Q: What does DFT-HSE06 give for CaAgAl$_4$Ge$_2$ (R$\bar{3}$m)?
A: The calculated band gap is 0.00 eV.

Task: estimate the DFT-HSE06 result for HfTiMo2 (P4/mmm).
Answer: electronic density of states near the Fermi level (within about 0.2 eV) 1.019 states/eV per atom and mean carrier speed at the Fermi energy 4.611 10⁵ m/s

Q: What does SCAN give for TiW (Pmm2) (remark: doubtful: the average over energy may be far from the value at the Fermi level itself, and can even change the other way)?
A: The electronic density of states near the Fermi level (within about 0.2 eV) is 0.788 states/eV per atom.

Task: estimate the DFT-HSE06 result for In$_2$BNP$_2$ (Cm) (-0.75% [001] uniaxial strain).
Answer: lowest optical phonon frequency at Γ (imaginary shown as negative) 82.50 cm⁻¹

Task: estimate the DFT-r2SCAN result for SrTeF$_6$ (C2/m).
Answer: enthalpy of formation -2.88 eV atom⁻¹

When CdP2 (Pna21) is measured, a = 9.9, b = 5.408, c = 5.171 Å (diffraction, on the paper's own axes). When unstrained CdP2 (α, Pna21) is measured, the density is 4.19 g/cm³ (single crystal, directly measured density).
Task: estimate the DFT-r2SCAN result for CdP$_2$ (Pna2$_1$) (-0.5% [010] uniaxial strain).
Answer: a 9.949 angstrom, length of lattice vector b 5.405 angstrom, c-axis length 5.210 angstrom, crystallographic density D$_x$ 4.134 g cm⁻³, average nearest-neighbor distance 2.299 angstrom and shortest Cd–neighbor distance in the first coordination shell 2.552 angstrom

Task: estimate the DFT-PBEsol result for ordered Ge$_{0.125}$Si$_{0.875}$ (Amm2) (remark: without LO-TO splitting).
Answer: highest phonon wavenumber at q = 0 (without LO–TO splitting) 500 cm⁻¹

Q: What does DFT-r2SCAN give for TiNiB (Cmcm)?
A: The volume per atom is 10.4 Å³ per atom.

As measured, PdSe2 (orthorhombic puckered pentagonal layered, Pbca) at ambient pressure has a highest zone-centre phonon of 271.5 cm⁻¹ (300 K, Raman).
Task: estimate the PET-MAD-S 1.6 (machine-learned potential) result for 1T-PdSe$_2$ (at 20 GPa) (remark: without LO-TO splitting).
Answer: highest phonon wavenumber at q = 0 (without LO–TO splitting) 270 cm⁻¹

Q: What does DFT-HSE06 give for Mg$_2$Hg$_4$Te$_5$Se (Cm)?
A: The max. Γ phonon freq. (computed cell) is 272.1 cm⁻¹ and the ΔE$_{mix}$ vs. Imm2 MgHg$_2$Te$_3$ and Imm2 MgHg$_2$Se$_3$ is -3.746 meV atom⁻¹.

Q: What does DFT-HSE06 give for ordered Cd$_{0.25}$Zn$_{0.75}$S$_{0.75}$Te$_{0.25}$ (Cm) (+3% [100] uniaxial strain, lateral dimensions fixed) (remark: without LO-TO splitting)?
A: The highest phonon wavenumber at q = 0 (without LO–TO splitting) is 287 cm⁻¹.

Q: What does DFT-r2SCAN give for ordered Mg$_{0.5}$Cd$_{0.25}$Zn$_{0.25}$O (Cm) (biaxially strained by +0.5% in the (001) plane)?
A: The volume per atom is 12.9 Å³ per atom.

Q: What does DFT-r2SCAN give for Zr$_2$AgZn (P4/mmm)?
A: The volume per atom is 19.1 Å³ per atom.

Q: What does DFT-PBEsol give for Fe$_3$CoMn$_2$ (P4/mmm) (at 5 GPa) (remark: doubtful)?
A: The volume per atom is 10.1 Å³ per atom.

Q: What does MACE-MPA-0 (machine-learned potential) give for Zr$_2$Ti$_2$PbP (I4mm)?
A: The second-order elastic constant C$_{44}$ is 72.67 GPa, the Poisson's ratio (Hill) is 0.320, the speed of sound (longitudinal, polycrystalline) is 5.303 km s⁻¹, the S-wave velocity of the polycrystalline material is 2.729 km s⁻¹ and the Debye temperature from elastic wave velocities is 340.5 K.

Task: estimate the rVV10 result for ordered HfS$_{0.6}$SeTe$_{0.4}$ (P3m1) (biaxially strained by +3% in the (0001) plane).
Answer: electronic density of states near the Fermi level (within about 0.4 eV) 0.246 states/eV per atom, E$_{strain}$ 15.83 meV atom⁻¹ and average in-plane stress (tensile positive) 3.255 GPa

Q: What does HSE06+D3(BJ) give for ordered PtS$_{0.6}$SeTe$_{0.4}$ (P3m1) (at 4 GPa)?
A: The volume per atom is 18.2 Å³ per atom.

Task: estimate the optB88-vdW result for ScInSe$_3$ (P2$_1$/m).
Answer: volume per atom 28.0 Å³ per atom

Q: What does DFT-HSE06 give for Ta$_2$TiMoP$_4$ (Pmm2)?
A: The calculated band gap is 0.00 eV.

Task: estimate the DFT-HSE06 result for ordered LuZnAl$_2$Si$_{0.5}$Ge$_{0.5}$ (Amm2).
Answer: volume per atom 18.1 Å³ per atom

Q: What does DFT-PBEsol give for BaTa$_2$Se$_6$ (P$\bar{3}$1m)?
A: The volume per atom is 28.8 Å³ per atom.

Q: What does DFT-PBEsol give for HfIn$_2$Tl (I$\bar{4}$m2) (remark: without LO-TO splitting)?
A: The highest phonon wavenumber at q = 0 (without LO–TO splitting) is 150 cm⁻¹.

Task: estimate the rVV10 result for V7Ge (Pm-3).
Answer: volume per atom 13.7 Å³ per atom

Q: What does DFT-r2SCAN give for ordered Cs$_{0.5}$Rb$_{0.5}$K$_2$TeH (I4/mmm)?
A: The enthalpy of formation is -0.84 eV atom⁻¹.

In the lab, CuSeO3 (monoclinic, P21/c) at ambient pressure shows an ordered moment of 0.46 μB (for Cu, 1.5 K, neutron diffraction).
Q: What does PBEsol+SOC give for CuSeO$_3$ (P$\bar{1}$) (at 8 GPa) (remark: not the ground state)?
A: The maximum spin magnetic moment on a single atom is 0.565 μB and the maximum absolute local orbital moment is 0.054 μB.

Q: What does DFT-PBEsol give for RbI$_2$ (I4/mmm)?
A: The enthalpy of formation is -1.22 eV atom⁻¹.

Task: estimate the DFT-PBEsol result for ordered Zn$_2$AsI$_{0.5}$Br$_{0.5}$ (I$\bar{4}$) (biaxially strained by -1.6% in the (100) plane) (remark: doubtful).
Answer: orientationally averaged electronic relative permittivity ε$_r$,∞ 7.915 and static refractive index n(0) averaged over directions 2.813

Q: What does DFT-PBEsol give for FrAsN$_2$ (Fd$\bar{3}$m) (remark: without LO-TO splitting)?
A: The highest phonon wavenumber at q = 0 (without LO–TO splitting) is 1060 cm⁻¹.

Task: estimate the PET-MAD-S 1.6 (machine-learned potential) result for ordered KAlSe$_{0.5}$S$_{1.5}$ (P1).
Answer: volume per atom 31.3 Å³ per atom

Task: estimate the DFT-PBEsol result for CdPbF6 (R-3) (remark: doubtful: two programs disagree under PBEsol).
Answer: enthalpy of formation -2.00 eV atom⁻¹

Q: What does DFT-r2SCAN give for Ti$_6$HfNb$_2$In$_3$ (Cmmm) (biaxially strained by -1.2% in the (001) plane)?
A: The a is 4.723 angstrom, the length of lattice vector b is 14.12 angstrom, the c-axis length is 6.659 angstrom, the crystallographic density D$_x$ is 7.448 g cm⁻³, the average nearest-neighbor distance is 2.830 angstrom and the shortest Ti–neighbor distance in the first coordination shell is 2.787 angstrom.

Task: estimate the PET-OMat-S (machine-learned potential) result for TaIrGa$_5$ (P4/mmm).
Answer: enthalpy of formation -0.19 eV atom⁻¹